c-BN: calculated and measured properties

Electronic dielectric constant: calculated: r2SCAN, on the r2SCAN+rVV10 structure 4.45; DFT-LDA 4.56; r2SCAN shifted to the HSE06 gap 4.19; PBE+D3(BJ) 4.593; r2SCAN meta-GGA 4.45; r2SCAN with independent particles and G0W0's gap, on the r2SCAN structure 3.99; AM05 4.623; HSE06+D3 4.38; r2SCAN+D3(BJ)-ATM 4.45; PBE0 4.38; HSE06 hybrid DFT 4.4; DFT (PBE) 4.61; r2SCAN, on the r2SCAN+D4 structure 4.45; DFT (PBEsol) 4.632 | lab: 4.5; 4.46 (zincblende, 300 K)
Lattice constant a: calculated: rev-vdW-DF2 3.62 Å; DFT (PBE) 3.624 Å; r2SCAN meta-GGA 3.61 Å; r2SCANh 3.602 Å; PBE0 3.597 Å; optB88-vdW 3.626 Å; optB86b-vdW 3.622 Å; PBE+D3 3.607 Å; revTPSS 3.615 Å; DFT (PBEsol) 3.607 Å; revPBE 3.639 Å; SCAN 3.605 Å; HSE06 hybrid DFT 3.596 Å; DFT-LDA 3.581 Å | lab: 3.62 Å (cubic); 3.615 Å (zincblende, 298 K)
Hole mobility at 300 K: calculated: PBEsol on HSE06 bands + SOC 345 cm²/(V s) | lab: 500 cm²/(V s) (cubic, 300 K, p-type, acceptor concentration 5e18 cm-3)
C11: calculated: r2SCAN+D3 831 GPa; r2SCAN+rVV10 825 GPa; PET-OMAD-S (machine-learned potential) 707.3 GPa; DFT (PBE) 779.7 GPa; PBE0 841 GPa; DFT-LDA 820.6 GPa; r2SCANh 841 GPa; rVV10 770 GPa; DFT (PBEsol) 792.4 GPa; RPBE 758 GPa; r2SCAN meta-GGA 824 GPa; SCAN 830 GPa; HSE06 hybrid DFT 841 GPa; optB86b-vdW 780 GPa | lab: 820 GPa
Young's modulus: calculated: DFT-LDA 905.3 GPa; HSE06 hybrid DFT 923 GPa; PBE0 924 GPa; r2SCAN meta-GGA 901 GPa; DFT (PBE) 852.8 GPa; rev-vdW-DF2 859 GPa; r2SCAN+rVV10 905 GPa; rVV10 834 GPa; PET-MAD-S 1.6 (machine-learned potential) 827.2 GPa; RPBE 828 GPa; vdW-DF2 811 GPa; PBE+D3 870.9 GPa; DFT (PBEsol) 873.3 GPa; optB86b-vdW 856 GPa | lab: 850 GPa (cubic, polycrystal, bulk, 100 nm indent depth, nanoindentation); 847 GPa (cubic)
TO phonon: calculated: HSE06 hybrid DFT 1082 cm⁻¹; r2SCAN meta-GGA 1044 cm⁻¹; optB86b-vdW 1031 cm⁻¹; rVV10 1001 cm⁻¹; revPBE 1015 cm⁻¹; DFT-LDA 1068 cm⁻¹; r2SCAN+rVV10 1047 cm⁻¹; r2SCAN+D3 1053 cm⁻¹; r2SCAN-L 1018 cm⁻¹; PBE0 1082 cm⁻¹; rev-vdW-DF2 1032 cm⁻¹; DFT (PBE) 1027 cm⁻¹; DFT (PBEsol) 1047 cm⁻¹; BLYP 1000 cm⁻¹ | lab: 1054.7 cm⁻¹ (cubic, zinc blende, 298 K, Raman scattering); 1065 cm⁻¹ (zincblende, polycrystal, polished compact, damped oscillator fit, infrared reflectivity)
Volume: calculated: PBEsol, at 300 K with vibrations, on the crystal relaxed again in that 5.93 Å³/atom; DFT-LDA 5.75 Å³/atom; PET-OMat-S+D3(BJ) (machine-learned potential) 5.853 Å³/atom; MS2 5.838 Å³/atom; r2SCAN meta-GGA 5.88 Å³/atom; rev-vdW-DF2 5.932 Å³/atom; r2SCAN-L 5.92 Å³/atom; PBE0 5.82 Å³/atom; MACE-MPA-0+D3(BJ) (machine-learned potential) 5.904 Å³/atom; HSE06 hybrid DFT 5.81 Å³/atom; DFT (PBE) 5.951 Å³/atom; SevenNet-0+D3(BJ) (machine-learned potential) 5.838 Å³/atom; r2SCAN+D3 5.84 Å³/atom; B3LYP 5.91 Å³/atom | lab: 5.91 Å³/atom (diffraction)
Cohesive energy: calculated: the RPA on formation and cohesion (on r2SCAN's orbitals) 6.49 eV/atom; AFQMC on cohesion (with the RPA's size correction) 6.79 eV/atom; diffusion Monte Carlo on cohesion (with LDA's fixed nodes) 6.83 eV/atom; r2SCAN meta-GGA 6.81 eV/atom; DFT (PBE) 6.94 eV/atom; r2SCAN+rVV10 6.94 eV/atom; AFQMC 6.784 eV/atom; the RPA on formation and cohesion (on PBEsol's orbitals) 6.43 eV/atom | lab: 309 kcal/mol, or 6.7 eV per atom (cubic, four-coordinate structure); 6.5 eV per atom (cubic, corrected for zero-point energy); 6.8 eV per atom (zincblende); 6.76 eV per atom (with the zero-point energy taken out)
LO phonon: calculated: r2SCANh 1323 cm⁻¹; DFT-LDA 1298 cm⁻¹; PBE+D3 1280 cm⁻¹; r2SCAN0 1353 cm⁻¹; DFT (PBEsol) 1278 cm⁻¹; r2SCAN+D4 1309 cm⁻¹; PBE0 1333 cm⁻¹; DFT (PBE) 1262 cm⁻¹; HSE06 hybrid DFT 1332 cm⁻¹; r2SCAN meta-GGA 1296 cm⁻¹; HSE06+D3 1348 cm⁻¹; revPBE+D3 1289 cm⁻¹; RPBE 1249 cm⁻¹; r2SCAN+D3 1310 cm⁻¹ | lab: 161.7 meV, or 1304 cm⁻¹ (zincblende); 1305 cm⁻¹ (cubic, zinc blende, 298 K, Raman scattering); 162 meV, or 1310 cm⁻¹ (zinc blende, approximate, Raman spectroscopy); 161.6 meV, or 1303 cm⁻¹ (zincblende, single crystal, 300 K, 633 nm laser light)
Debye temperature: calculated: MACE-MPA-0 (machine-learned potential) 1704 K; DFT (PBEsol) 1902 K; SevenNet-0 (machine-learned potential) 1509 K; r2SCAN meta-GGA 1936 K; PET-OMAD-S (machine-learned potential) 1775 K; PBEsol+D3(BJ) 1916 K; r2SCAN+rVV10 1939 K; DFT (PBE) 1888 K; LAK 1958 K; DFT-LDA 1935 K; rev-vdW-DF2 1892 K; PBE+D3 1906 K; PET-OMAD-S+D3(BJ) (machine-learned potential) 1786 K; r2SCAN+D4 1944 K | lab: 1700 K (zincblende); 1730 K (cubic, zinc blende)